With HSE06, we obtain for Cu₄S₄Ti (I4̄2m) a ΔHf of -0.76 eV/atom. Calculations on K₂MoO₄ (C2/m) with r2SCAN+rVV10 yield a ΔHf of -2.30 eV/atom. Experimentally, it has a formation enthalpy of -1498 kJ/mol (298.15 K). With r2SCAN+rVV10, we obtain for Cl₆GeRb₂ (Fm3̄m) a ΔHf of -1.71 eV/atom. Calculations on Pt₂Ru (P6₃/mmc) with r²SCAN yield a ΔHf of 0.04 eV/atom. Calculations on B₂MnReTa (P4/mbm) with r²SCAN yield a ΔHf of -0.53 eV/atom. With r²SCAN, we obtain for Al₂Ca₃Cu₂NdO₁₀ (P2₁) a ΔHf of -2.69 eV/atom. With r2SCAN+rVV10, we obtain for N₃NaSi₂ (Cmc2₁) a ΔHf of -1.27 eV/atom. Calculations on Zn2Pt2SnO8 (Pnnm) with r²SCAN yield a ΔHf of -1.15 eV/atom. Calculations on Fe₂₅Ge₁₂Ti₁₁ (P4/mmm) with r²SCAN yield a ΔHf of -0.25 eV/atom. With r²SCAN, we obtain for 3R-LiS₂Ti a ΔHf of -1.63 eV/atom. Calculations on SrCdInSbO6 (R3) with HSE06 yield a ΔHf of -1.78 eV/atom. With r2SCAN+rVV10, we obtain for BiCdFO₂ (Pnma) a ΔHf of -1.68 eV/atom. With r²SCAN, we obtain for LiO₃Sc₂ (P3̄m1) a ΔHf of -3.15 eV/atom. Calculations on Ge3SiS8 (P21/m) with optB86b-vdW yield a ΔHf of -0.41 eV/atom. Calculations on As₃Co₂LiTiW (P3m1) with r²SCAN yield a ΔHf of -0.49 eV/atom. With r2SCAN+U, we obtain for CaO₁₂P₄V (C2/c) a ΔHf of -2.63 eV/atom.